- AlInSc6N8 (No. 160): PET-OMat-S+D3(BJ) (machine-learned potential) single-crystal elastic constant C44 123.5 GPa, Hill-averaged Poisson ratio 0.221, longitudinal sound speed in the polycrystalline material 8.826 km/s, isotropic aggregate VS 5.280 km/s, θD^el 781.2 K
- Pd3AuW2 (No. 25), uniaxial [001] strain of +0.8%: EAM (force field) atomic volume 16 Å³ per atom
- SrCoO6Br (P312), -0.5% uniaxial strain along [0001]: GGA-PBEsol atomic volume 12 Å³ per atom
- PtV (No. 123): r²SCAN phonon-limited basal-plane resistivity at 300 K 13.79 μΩ cm, c-axis ρe-ph at 300 K 12.12 μΩ cm, λep 0.365, electron mean free path at 300 K 9.015 nm
- Ni2Al3 (No. 71): r²SCAN (remark: without LO-TO splitting) ω_max(Γ) 375 cm-1
- Sn3ZrO8 (No. 47): r2SCANh calculated minimum direct energy gap 3.161 eV
- GaInTe2 (No. 140), -1.5% uniaxial deformation along [100], cell otherwise fixed: HSE total energy per atom referenced to zero strain 0.798 meV/atom, σ (uniaxial, tension positive) -0.550 GPa
- Al3GaO6 (Pc): HSE calculated E_gap 6.3 eV; vs expt.: Al3GaO6 (alloy, R-3c): band gap = 7.88 eV (film, XPS energy-loss onset)
- SnAuNi (No. 139), uniaxial [100] strain of -1.5%: HSE N(E) within ~0.2 eV of EF 0.443 states/eV per atom, total energy per atom referenced to zero strain 0.969 meV/atom, σ (uniaxial, tension positive) -1.218 GPa
- InPtZr (No. 189): WC (remark: without LO-TO splitting) ω_max(Γ) 207 cm-1
- HfSn3S7Se (R3m): MGGAC calculated E_gap 1.5 eV
- SnAu2MgSSe3 (No. 8): optB88-vdW atomic volume 26 Å³ per atom
- La2GeMoO8 (No. 82), +2.4% (001) biaxial strain, out-of-plane dimension fixed: r²SCAN εs 18
- AgCaTeCl (No. 166): PET-OMat-S+D3(BJ) (machine-learned potential) single-crystal elastic constant C44 10.31 GPa, Hill-averaged Poisson ratio 0.381
- AgLa2C (No. 166): mBEEF N(E) within ~0.2 eV of EF 0.720 states/eV per atom, average Fermi velocity 3.132 10⁵ m/s
- AlLaH6 (No. 225): HSE lowest optical-branch frequency at the BZ center (negative for an imaginary mode) -248.9 cm-1
- Al2B5N6P (R3m), +1.5% biaxial strain in the (0001) plane: HSE calculated minimum direct energy gap 2.248 eV, total energy per atom referenced to zero strain 6.976 meV/atom, mean in-plane stress (negative in compression) 9.107 GPa
- Al2ZnS4 (No. 111): HSE calculated minimum direct energy gap 4.107 eV
- V2K2Br5Cl (No. 38): PET-OMat-S (machine-learned potential) (remark: not the ground state) formation enthalpy -1.4 eV per atom
- Ag8TiZrSc2 (No. 139): r²SCAN formation enthalpy -0.2 eV per atom
- Nb5Zn (P-62m), on the lattice of Zr5Zn: GGA-PBEsol N(E) within ~0.2 eV of EF 1.470 states/eV per atom
- AlZnSbS (No. 160): PET-OMAD-S (machine-learned potential) formation enthalpy -0.4 eV per atom
- Zn2Mg3Se5 (No. 166): MACE-MPA-0 (machine-learned potential) formation enthalpy -0.9 eV per atom
- PdSrP (No. 109): SG4 atomic volume 21 Å³ per atom
- CuV3 (No. 65): HSE atomic volume 13 Å³ per atom
- MgCd2Se3 (Cc): LDA atomic volume 27 Å³ per atom
- Pd4Mo (No. 166), (0001)-plane biaxial strain: -0.75%: r²SCAN (remark: without LO-TO splitting) ω_max(Γ) 240 cm-1
- Ti2RuZn (P4/mmm): PET-OMAD-S (machine-learned potential) formation enthalpy -0.4 eV per atom
- TiMo2TaSi4 (Pmm2), +3% uniaxial strain along [010], other dimensions held: r²SCAN (remark: without LO-TO splitting) ω_max(Γ) 385 cm-1
- 1T-PdSe2 (No. 164): LDA atomic volume 19 Å³ per atom; vs expt.: PdSe2 (Pbca): volume = 21.20 Å³/atom (diffraction)
- Ti3N (No. 65): optPBE-vdW N(E) within ~0.2 eV of EF 0.657 states/eV per atom, average Fermi velocity 2.719 10⁵ m/s
- PbGeSi6 (Cm): MACE-MPA-0 (machine-learned potential) lowest optical-branch frequency at the BZ center (negative for an imaginary mode) 64.10 cm-1